Simulation summary

DFT-PBE run on defect chalcopyrite CdAl2Te4 (remark: without LO-TO splitting) finished: highest-frequency Γ mode without LO–TO splitting = 314 cm⁻¹
DFT-r2SCAN run on InAlSb2 (P3m1), +1% uniaxial strain along [11-20] (remark: without LO-TO splitting) finished: highest-frequency Γ mode without LO–TO splitting = 308 cm⁻¹
r2SCAN+rVV10 run on Ca2InTaO6 (P4/mmm) (remark: without LO-TO splitting) finished: highest-frequency Γ mode without LO–TO splitting = 845 cm⁻¹
DFT-PBEsol run on AgCuPdBi (F-43m) (remark: without LO-TO splitting) finished: highest-frequency Γ mode without LO–TO splitting = 131 cm⁻¹
DFT (LDA) run on HfO2 (P42/nmc) (remark: without LO-TO splitting) finished: highest-frequency Γ mode without LO–TO splitting = 686 cm⁻¹; vs experimental value: HfO2 (P21/c): highest zone-centre phonon = 773 cm⁻¹ (Raman scattering)
MACE-MPA-0 (machine-learned potential) run on Li2CdSnPb2 (R3m) (remark: without LO-TO splitting) finished: highest-frequency Γ mode without LO–TO splitting = 263 cm⁻¹
PET-OMat-S (machine-learned potential) run on Co3Pt2Mn2 (I4/mmm) (remark: without LO-TO splitting) finished: highest-frequency Γ mode without LO–TO splitting = 308 cm⁻¹
DFT (LDA) run on SbBN2 (P-6m2) (remark: without LO-TO splitting) finished: highest-frequency Γ mode without LO–TO splitting = 752 cm⁻¹